Q: What does WC give for InAl₂Ga₃N₆ (P31m)?
A: The ΔH_f is -0.94 eV per atom.

Q: What does optB88-vdW give for Ca₃BN₃ (P4/mmm) (remark: doubtful: it includes the strain energy of another functional's geometry)?
A: The ΔH_f is -1.53 eV per atom.

Q: What does DFT (PBEsol) give for GaTiSb (Fdd2)?
A: The ΔH_f is -0.41 eV per atom.

Task: estimate the MACE-MPA-0 (machine-learned potential) result for HfSnO₃ (R3̄) (remark: doubtful: it includes the strain energy of another functional's geometry).
Answer: ΔH_f -2.73 eV per atom

Task: estimate the r2SCAN meta-GGA result for Ga₂BP₃ (Cc) (remark: doubtful: it includes the strain energy of another functional's geometry).
Answer: ΔH_f -0.39 eV per atom

Q: What does PBE+D3(BJ) give for Ti₂N₂ClBr (Pmm2)?
A: The ΔH_f is -1.57 eV per atom.

Q: What does r2SCAN meta-GGA give for Co₉WNbTa (R3m) (remark: doubtful: it includes the strain energy of another functional's geometry)?
A: The ΔH_f is 0.02 eV per atom.

Q: What does r2SCAN meta-GGA give for Mo₂WTa₃ (Amm2)?
A: The ΔH_f is -0.09 eV per atom.

Q: What does DFT (PBEsol) give for GaIn₄AsPSb₃ (Cm)?
A: The ΔH_f is -0.12 eV per atom.

Q: What does DFT (PBE) give for HfTiCN (R3m)?
A: The ΔH_f is -1.32 eV per atom.

Task: estimate the AM05 result for GeSi₄ (C2/m) (remark: doubtful: it includes the strain energy of another functional's geometry).
Answer: ΔH_f 0.01 eV per atom

In the lab, As2S3 (phase not stated) shows a formation enthalpy of -20 kcal/mol (298 K).
Q: What does PET-MAD-S 1.6+D3(BJ) (machine-learned potential) give for As2S3 (C2/m) (remark: doubtful: it relaxed to a cell whose proportions differ from the given one's by over 8%)?
A: The ΔH_f is -0.20 eV per atom.

Experimentally, GeO2 (phase not stated) has a formation enthalpy of -536.8 kJ/mol (298 K).
Q: What does r2SCAN meta-GGA give for β-quartz germanium(IV) oxide?
A: The ΔH_f is -1.68 eV per atom.

Q: What does DFT (PBE) give for PdTeSe (P3m1)?
A: The ΔH_f is -0.31 eV per atom.

Q: What does PBEsol+D3(BJ) give for Ca2NF (R-3m) (remark: doubtful: it includes the strain energy of another functional's geometry)?
A: The ΔH_f is -2.19 eV per atom.

Q: What does r2SCAN+D3(BJ) give for Al₂GaSb₂As (Imm2) (remark: doubtful: it includes the strain energy of another functional's geometry)?
A: The ΔH_f is -0.29 eV per atom.

Q: What does PET-OMAD-S (machine-learned potential) give for TiPd2Te4Se2 (P3m1) (remark: doubtful: it includes the strain energy of another functional's geometry)?
A: The ΔH_f is -0.44 eV per atom.

Q: What does PET-MAD-S 1.6 (machine-learned potential) give for Ga₃InAl₂As₆ (P31m)?
A: The ΔH_f is -0.47 eV per atom.

Q: What does DFT (PBE) give for a two-dimensional crystal of TiHfSSe₃ (Pm) (layer number N = 1) (remark: doubtful: it includes the strain energy of another functional's geometry)?
A: The ΔH_f is -1.30 eV per atom.

In the lab, MgCl2 (R-3m) shows a formation enthalpy of -2.216 eV/atom (298 K, experimental value from the JANAF tables).
Q: What does PBE+D3(BJ) give for alpha-anhydrous magnesium chloride (R3̄m)?
A: The ΔH_f is -2.00 eV per atom.

Q: What does r2SCAN+D3(BJ) give for Mo₂WTaS₈ (Cm)?
A: The ΔH_f is -1.09 eV per atom.

Q: What does MACE-MPA-0 (machine-learned potential) give for Ti₂PbCaO₆ (Pmm2) (remark: doubtful: it relaxed to a cell whose proportions differ from the given one's by over 8%)?
A: The ΔH_f is -2.88 eV per atom.

Q: What does DFT (PBE) give for PtNiCoSi₆ (Imm2)?
A: The ΔH_f is -0.38 eV per atom.

Q: What does PBE+D3(BJ) give for a sheet of Sn2GeSe6 (R-3) (1 layer)?
A: The ΔH_f is -0.20 eV per atom.